Simulation summary

Compound  Space group  Method  Result  measured
GaAsO₄  I4₁md, no. 109  r2SCAN  density 6.05 g/cm³; energy above competing phases 54 meV/atom; cohesive energy 4.44 eV/atom  GaAsO4 (hexagonal, P3121): density = 4.2 g/cm³
LaThAs₂S₂  P4mm, no. 99  PBE  net magnetic moment 0.00 μB/atom  -
K₂HfS₃  C2/c, no. 15  r2SCAN  theoretical least direct gap 3.00 eV  -
RbPb₂Br₅  I4/mcm, no. 140  r2SCAN  theoretical band gap 3.40 eV  optical gap = 3.36 eV (tetragonal (NH4)Pb2Br5 type, powder, 300 K, diffuse reflectance UV-Vis)